Calculated properties

[r2SCAN] PtAu2Ga3 (No. 5) (remark: doubtful: the k-mesh, or the interpolation on it, may be too coarse): density of states within about 0.4 eV of the Fermi energy = 0.261 states/eV per atom
[PBE] Ru4Pb4O13 (No. 119), neutral missing O atom (site 1 of 3), 42-atom cell: density of states within about 0.4 eV of the Fermi energy = 0.558 states/eV per atom
[LAK] TiOBr (No. 59): density of states within about 0.4 eV of the Fermi energy = 0.526 states/eV per atom
[PBEsol] ordered Hf0.75Ti0.25N (No. 166), C atom occupying a N lattice site (next to 6 Hf), 6.25% C: density of states within about 0.4 eV of the Fermi energy = 0.325 states/eV per atom
[r2SCAN] Pt2HgSe3 (No. 164), Au atom occupying a Pt lattice site (6-fold site), 8.33% Au: density of states within about 0.4 eV of the Fermi energy = 0.178 states/eV per atom
[r2SCAN] Be3CuO4 (Amm2), N substituting for O (next to 4 Be), 1 in 16: density of states within about 0.4 eV of the Fermi energy = 0.247 states/eV per atom, DOS spin polarization near E_F = -83.69 %, total spin moment per cell = 5 μ_B, largest atomic spin magnetic moment = 0.701 μ_B
[PBE] ordered Ge0.7Sn0.3 (No. 44): density of states within about 0.4 eV of the Fermi energy = 0.085 states/eV per atom
[PBEsol] TiTaNb2N4 (No. 156), Zr atom occupying a Ta lattice site, 1 in 4: density of states within about 0.4 eV of the Fermi energy = 0.316 states/eV per atom
[PBE] NbVN2 (No. 25), Cr atom occupying a vanadium lattice site, 1 in 8 (remark: doubtful): density of states within about 0.4 eV of the Fermi energy = 0.191 states/eV per atom
[PBEsol] ordered Zr0.5Ti0.5N (No. 123), neutral missing Zr atom, 32-atom cell: density of states within about 0.4 eV of the Fermi energy = 0.389 states/eV per atom
[LDA] FePdPb4 (No. 97): density of states within about 0.4 eV of the Fermi energy = 0.758 states/eV per atom, DOS spin polarization near E_F = -40.76 %, largest atomic spin magnetic moment = 2.534 μ_B
[LDA] WHfS2Te2 (P3m1), Bi substituting for Te (next to 3 W), 1 in 8: density of states within about 0.4 eV of the Fermi energy = 0.577 states/eV per atom
[r²SCAN+D3(BJ)] NbW3S8 (Pm): density of states within about 0.4 eV of the Fermi energy = 0.372 states/eV per atom
[PBE] Co2Ni2PtCuAl6 (No. 25): density of states within about 0.4 eV of the Fermi energy = 0.400 states/eV per atom, DOS spin polarization near E_F = 7.98 %, largest atomic spin magnetic moment = 0.448 μ_B
[PBEsol] ordered Si0.5Ge0.25Sn0.25 (No. 156), Mg atom occupying a Sn lattice site, 11.1% Mg: density of states within about 0.4 eV of the Fermi energy = 0.132 states/eV per atom
[PBE] CaMnSi (No. 129): density of states within about 0.4 eV of the Fermi energy = 0.710 states/eV per atom, DOS spin polarization near E_F = -20.04 %, largest atomic spin magnetic moment = 2.111 μ_B; vs experiment: ordered moment 3.27 μB (powder, for Mn, neutron diffraction)